Simulation summary

DFT-PBEsol predicts that orthorhombic Sc₃NiCu₂ (Cmmm) (+1.5% biaxial strain parallel to (001)) has a density of states within about 0.2 eV of the Fermi level of 0.707 states/eV per atom, an energy relative to the unstrained cell of 3.202 meV/atom and a mean in-plane stress, positive in tension of 2.071 GPa.

HSE06+BSE predicts that Rb2HOCl (P21/m) has a binding energy of the lowest direct exciton of 1.230 eV, an energy of the lowest bright exciton of 4.026 eV and a refractive index at 589 nm with excitons of 1.689.

DFT-r2SCAN predicts that monoclinic Ba₄SbI₅ (C2/m) has a calculated band gap of 1.70 eV.

DFT (LDA) gives tetragonal Pd₅CdSe (P4/mmm) a calculated band gap of 0.00 eV.

PBEsol+SOC gives GaAlAsSb (Pmc21) (remark: doubtful: the gap is so narrow that the bands may be crossed or inverted) a calculated band gap of 0.03 eV.

DFT-HSE06 gives tetragonal ordered In₀.₄Al₀.₆N (I4̄m2) a calculated band gap of 2.64 eV.

rVV10 gives CrFe2I6 (C2/m) a lowest optical phonon at the zone centre (negative if imaginary) of -36.03 cm⁻¹.

PET-MAD-S 1.6 (machine-learned potential) gives tetragonal Li₂TlI₃ (P4̄m2) a shear modulus (Hill average) of 6.21 GPa, a Young's modulus (Hill average) of 16.52 GPa, an elastic constant C11 of 28.36 GPa, an elastic constant C12 of 7.88 GPa, an elastic constant C13 of 11.71 GPa and an elastic constant C33 of 26.31 GPa.

rVV10 predicts that tetradymite (Bi₂Te₂S) (R3̄m) (-3% uniaxial deformation along [112̄0], cell otherwise fixed) (remark: without LO-TO splitting) has a highest zone-center phonon of 189 cm-1.

EAM (force field) predicts that rhombohedral AgCu (R3̄m) has a volume of 14.9 Å³/atom.

Experimentally, CsGaSe2 (C2/c) has a = 7.646, b = 12.534, c = 6.163 Å (single crystal, 123 K, single-crystal X-ray diffraction, on the paper's own axes). DFT-r2SCAN predicts that monoclinic CsGaSe₂ (C2/c) (pressure: 2 GPa) has a lattice constant a of 7.344 Å, a lattice constant b of 12.22 Å, a lattice constant c of 6.121 Å, a density of 4.799 g/cm³, a mean distance to the nearest neighbour of 2.711 Å and a shortest distance from Ga to its first shell of neighbours of 2.404 Å.

DFT-PBEsol gives monoclinic SnZrSi₂O₇ (C2) (remark: doubtful) a hole mass (harmonic mean over directions) of 2.046 m_e.